Calculated properties

PBEsol gives Pd3AuCu4 (Pmm2) (-3% uniaxial strain along [001]) a V/N of 13.2 A^3/atom.

PBEsol gives GeSb2Te4 (#119) a V/N of 30.7 A^3/atom.

PBEsol predicts that In7P5As2 (#44) (Imm2 atomic arrangement with 29% mixed pairs) has a V/N of 26.2 A^3/atom.

LDA gives wurtzite CdSe (#186) a V/N of 27.0 A^3/atom. Experimentally, it has a volume of 28.05 Å³/atom (diffraction).

r²SCAN+rVV10 gives Mn2P2S3Se3 (#146) (biaxially strained by -0.5% in the (0001) plane) a V/N of 21.7 A^3/atom.

PBEsol predicts that Ge2C (#156) has a V/N of 14.9 A^3/atom.

EAM (force field) gives FeAl3Co4 (#123) (P4/mmm atomic arrangement with 50% mixed pairs) a V/N of 12.6 A^3/atom.

LAK predicts that SnHfO4 (#166) has a V/N of 11.0 A^3/atom.